| compound | symmetry | functional | volume [Å^3/atom] | measured |
|---|---|---|---|---|
| LuCuB$_{5}$O$_{10}$ | Ibam | r2SCAN+U | 9.7 | LuCuB5O10 (Iba2): volume 9.70 Å³/atom (diffraction) |
| Ti$_{3}$Pd$_{2}$In$_{2}$ | R$\bar{3}$m | DFT (r2SCAN) | 17.5 | - |